DFT results

| crystal | symmetry | system | theory | result | experiment |
|---|---|---|---|---|---|
| NbSiC2 | P-4m2 | - | SevenNet-l3i5 (machine-learned potential) | c44 29.99 GPa | - |
| trigonal Cr3ZrCN3 | P3m1 | - | PET-OMat-S (machine-learned potential) | c44 155.2 GPa; Poisson's ratio (Voigt–Reuss–Hill average) 0.243; longitudinal sound velocity v_l (polycrystalline) 8.168 km s⁻¹; transverse wave speed c_T in a polycrystalline solid 4.758 km s⁻¹; Debye characteristic temperature from elastic data 746.1 K | - |
| tetragonal Be12Pt | I4/mmm | - | PET-OMat-S (machine-learned potential) | c44 17.68 GPa | - |
| trigonal TaGaSi | P3212 | - | PET-OMat-S (machine-learned potential) | c44 66.26 GPa; Poisson's ratio (Voigt–Reuss–Hill average) 0.253; longitudinal sound velocity v_l (polycrystalline) 5.189 km s⁻¹; transverse wave speed c_T in a polycrystalline solid 2.984 km s⁻¹; Debye characteristic temperature from elastic data 393.8 K | - |
| trigonal Hg2Zn2S3Se | P3m1 | - | LDA | c44 19.54 GPa; Poisson's ratio (Voigt–Reuss–Hill average) 0.357; longitudinal sound velocity v_l (polycrystalline) 3.865 km s⁻¹; transverse wave speed c_T in a polycrystalline solid 1.824 km s⁻¹; Debye characteristic temperature from elastic data 216.9 K | - |
| trigonal Mn2NiS2Se | P3m1 | - | PET-OMat-S (machine-learned potential) | c44 41.78 GPa | - |
| rhombohedral YAlS3 | R32 | - | MACE-MPA-0+D3(BJ) (machine-learned potential) | c44 37.66 GPa; Poisson's ratio (Voigt–Reuss–Hill average) 0.332; longitudinal sound velocity v_l (polycrystalline) 6.268 km s⁻¹; transverse wave speed c_T in a polycrystalline solid 3.141 km s⁻¹; Debye characteristic temperature from elastic data 382.8 K | - |
| tetragonal CaPbF4 | P4/mmm | - | PET-MAD-S 1.6 (machine-learned potential) | c44 25.13 GPa; Poisson's ratio (Voigt–Reuss–Hill average) 0.327; longitudinal sound velocity v_l (polycrystalline) 4.497 km s⁻¹; transverse wave speed c_T in a polycrystalline solid 2.281 km s⁻¹; Debye characteristic temperature from elastic data 305.8 K | - |
| C40 WSi2 | - | - | CHGNet 0.3.0 (machine-learned potential) | c44 12.01 GPa; Poisson's ratio (Voigt–Reuss–Hill average) 0.419; longitudinal sound velocity v_l (polycrystalline) 4.124 km s⁻¹; transverse wave speed c_T in a polycrystalline solid 1.540 km s⁻¹; Debye characteristic temperature from elastic data 217.9 K | WSi2 (I4/mmm): Poisson's ratio 0.14, Debye temperature 715 K |
| hexagonal diamond Sn | P63/mmc | - | PET-OMat-S (machine-learned potential) | c44 18.40 GPa | - |
| hexagonal CdS | P63mc | same cell size and shape as CdSe | PET-MAD-S 1.6 (machine-learned potential) | c44 17.25 GPa; Poisson's ratio (Voigt–Reuss–Hill average) 0.239; longitudinal sound velocity v_l (polycrystalline) 3.704 km s⁻¹; transverse wave speed c_T in a polycrystalline solid 2.170 km s⁻¹; Debye characteristic temperature from elastic data 233.6 K | unstrained CdS (P63mc): longitudinal speed of sound 4.5 km/s (300 K); unstrained CdS (hexagonal, P63mc): Poisson's ratio 0.38 (293 K, polycrystal average from single-crystal data); unstrained CdS (hexagonal, class 6mm, P63mc): transverse speed of sound 1800 m/s (piezoelectrically stiffened shear mode v4D); unstrained CdS (wurtzite, P63mc): C44 15.04 GPa, Debye temperature 220 K |
| rocksalt ZrN | - | - | optB88-vdW | c44 118.7 GPa; Poisson's ratio (Voigt–Reuss–Hill average) 0.251; longitudinal sound velocity v_l (polycrystalline) 7.968 km s⁻¹; transverse wave speed c_T in a polycrystalline solid 4.597 km s⁻¹; Debye characteristic temperature from elastic data 661.0 K | C44 138 GPa (295 K, neutron scattering), Poisson's ratio 0.25, Debye temperature 515 K (B1, calorimetric, computed per mole of metal atoms, not per mole of all atoms, low-temperature specific heat) |
| tetragonal RhNi2AgAl4 | P4/mmm | - | PET-OMat-S (machine-learned potential) | c44 85.78 GPa | - |
| rhombohedral In2ScAl2N5 | R3m | - | PET-OMat-S (machine-learned potential) | c44 48.45 GPa | - |
| InNbC2 | P63mc | - | PET-OMAD-S (machine-learned potential) | c44 38.47 GPa; Poisson's ratio (Voigt–Reuss–Hill average) 0.370; longitudinal sound velocity v_l (polycrystalline) 5.567 km s⁻¹; transverse wave speed c_T in a polycrystalline solid 2.527 km s⁻¹; Debye characteristic temperature from elastic data 343.3 K | - |
| tetragonal Ga5PAs4 | I-4m2 | - | GFN1-xTB (tight binding) | c44 38.71 GPa; Poisson's ratio (Voigt–Reuss–Hill average) 0.276; empirically estimated Vickers hardness 4.645 GPa; longitudinal sound velocity v_l (polycrystalline) 4.572 km s⁻¹; transverse wave speed c_T in a polycrystalline solid 2.542 km s⁻¹; Debye characteristic temperature from elastic data 293.4 K | - |